Crystal  Symmetry  Case  Theory  Remark  Result  observed
monoclinic BiSb<sub>3</sub>Se<sub>2</sub>Te<sub>4</sub>  Cm  I<sub>Te</sub> (site 1 of 4), 1 out of 12  PBE+D3(BJ)  -  lattice constant a 7.465 Å; lattice constant b 4.241 Å; lattice constant c 19.37 Å; mean distance from the doped site to its 3 nearest neighbours 3.194 Å; change in volume per atom 0.926 %  -
trigonal TaVC  P3m1  -  DFT-PBEsol  -  bulk modulus 248 GPa  -
orthorhombic VMnAlB<sub>2</sub>  Amm2  (010) facet, 7.3-Å-thick slab  DFT-PBEsol  doubtful  work function 4.4 eV  -
trigonal Se  P3121  neutral O interstitial, 27-atom cell, from the pure elements  MACE-MPA-0 (machine-learned potential)  -  formation energy -0.5 eV  -
orthorhombic La<sub>2</sub>GaAl<sub>2</sub>As  Imm2  neutral La<sub>Ga</sub>, supercell of 30 atoms  DFT-PBEsol  -  mean outward shift of the defect site's first shell of neighbours -0.041 Å; largest shift of a host atom 0.448 Å  -
HfO<sub>2</sub>  -  (001)-oriented film, ≈8 Å thick, Hf → Ta substitution at the outermost Hf sites  DFT-PBE  -  calculated smallest direct gap 0.639 eV  -
monoclinic HfSnS<sub>4</sub>  P2<sub>1</sub>  (100) facet, 18.6-Å-thick slab  DFT-PBEsol  -  ionization potential 6.5 eV  -
orthorhombic Ag<sub>3</sub>Sn  Pmmn  (100) facet, 9.6-Å-thick slab  PET-OMAD-S (machine-learned potential)  -  surface energy 0.8 J/m²  -
monoclinic B<sub>3</sub>Al<sub>2</sub>As<sub>5</sub>  C2  -  DFT-PBE  -  volume 17 Å³ per atom  -
tetragonal RuAl<sub>2</sub>  I4/mmm  Ag<sub>Ru</sub>, (001)-oriented, in-plane biaxial strain of -0.5%, 1 of 9 sites doped  DFT-PBEsol  -  substitution energy 2.4 eV  -
YAgSi  P-62m  -  DFT-PBEsol  -  lattice constant a 6.941 Å; lattice constant c 4.157 Å; density 6.460 g/cm³; mean distance to the nearest neighbour 2.745 Å; shortest distance between two atoms 2.656 Å  -
rhombohedral TiTaCN  R3m  neutral V<sub>N</sub>, supercell size: 28 atoms, reference: pure elements  DFT-PBEsol  -  formation energy 2.2 eV  -
trigonal WMoN<sub>2</sub>  P-3m1  (10-10) facet, 4.9-Å-thick slab  DFT (r2SCAN)  -  surface energy 1.8 J/m²  -
orthorhombic Cs<sub>2</sub>SnGeBr<sub>3</sub>Cl<sub>3</sub>  Pmmm  -  WC  doubtful: it includes the strain energy of another functional's geometry  energy of mixing from Cs2SnGeBr6 and Cs2SnGeCl6 in the P4/mmm structure -3.409 meV/atom  -
orthorhombic TiMoAl<sub>4</sub>  Amm2  -  DFT-PBEsol  -  density of states within about 0.4 eV of the Fermi level 0.621 states/eV per atom  -
tetragonal LiGaO<sub>2</sub>  P4<sub>1</sub>2<sub>1</sub>2  -  HSE06@PBE  -  calculated smallest direct gap 5.052 eV  LiGaO2 (orthorhombic, Pna21): band gap 5.6 eV
ZrSi  -  (010) film, about 8 Å thick, with Sn for the outermost Si  PBE+SOC  -  calculated band gap 0.0 eV  -
orthorhombic FeSbO<sub>4</sub>  F222  neutral Fe<sub>i</sub>, supercell size: 36 atoms, reference: pure elements  DFT (r2SCAN)  -  formation energy 1.1 eV  -
trigonal LiCaAlF<sub>6</sub>  P312  -  PBE0@PBE  -  calculated smallest direct gap 11.06 eV  LiCaAlF6 (P-31c): optical gap 11.07 eV (VUV absorption edge at 112 nm)
orthorhombic InVO<sub>4</sub>  Cmcm  Sn<sub>In</sub>, 25% Sn-doped  DFT-PBEsol  -  calculated widest gap near the Fermi level 2.424 eV; calculated gap between filled and empty levels 0.000 eV  -
monoclinic Ge<sub>3</sub>Si<sub>3</sub>N<sub>8</sub>  Pm  neutral V<sub>N</sub> (site 2 of 8), supercell of 28 atoms  DFT-PBEsol  doubtful: the moment doesn't fit the electron count, so bands are partly filled on this k-mesh  net spin moment of the cell 0.875 μB; largest spin moment on one atom 0.146 μB  -
trigonal Nb<sub>4</sub>S<sub>3</sub>Se<sub>5</sub>  P3m1  Br<sub>Se</sub> (site 5 of 5), 1 out of 15  PET-OMAD-S (machine-learned potential)  doubtful: it includes the strain energy of another functional's geometry  substitution energy -0.5 eV  -
monoclinic CoGe  C2/m  (100) facet, 11.4-Å-thick slab  PET-OMat-S (machine-learned potential)  -  surface energy 1.7 J/m²  -
orthorhombic Pt<sub>2</sub>SiGe  Pmc2<sub>1</sub>  -  DFT-PBE  doubtful: it includes the strain energy of another functional's geometry  energy of mixing from PtSi and PtGe in the Pnma structure 14.11 meV/atom  -
monoclinic SnGeO<sub>4</sub>  P2<sub>1</sub>/c  In<sub>Sn</sub>, 25% In-doped  SCAN  doubtful  net spin moment of the cell 0.944 μB  -
hexagonal BP  P6<sub>3</sub>/mmc  free-standing 2D crystal, layer count 2  vdW-DF-C09  -  hole mass (harmonic mean over directions) 0.103 m_e  -
trigonal Ga<sub>4</sub>TeSe<sub>3</sub>  P3m1  Zn<sub>Ga</sub> (site 2 of 4), 1 out of 16  PBE+D3(BJ)  -  substitution energy 0.6 eV  -
Pt<sub>4</sub>Te<sub>3</sub>SSe<sub>4</sub>  -  free-standing 2D crystal  PET-MAD-S 1.6 (machine-learned potential)  -  formation energy -0.4 eV per atom  -
VW2Si6  Fmmm  (001) surface, 20.4 Å film  DFT-PBE  -  mean distance to the nearest neighbour 2.560 Å; distance between the film's outermost nuclei 18.20 Å; shortest distance between two atoms 2.497 Å  -
hexagonal MgS  P6<sub>3</sub>mc  (10-10) facet, 10.3-Å-thick slab  HSE06@PBE  -  electron affinity 3.2 eV  -
Ga5Al3As8  P3m1  neutral Ga vacancy (site 3 of 5), 48-atom cell, from the pure elements  PBE+D3  doubtful: it includes the strain energy of another functional's geometry  formation energy 3.5 eV  -
sinoite (Si<sub>2</sub>N<sub>2</sub>O)  -  -  HSE06@PBE  -  calculated band gap 6.6 eV  -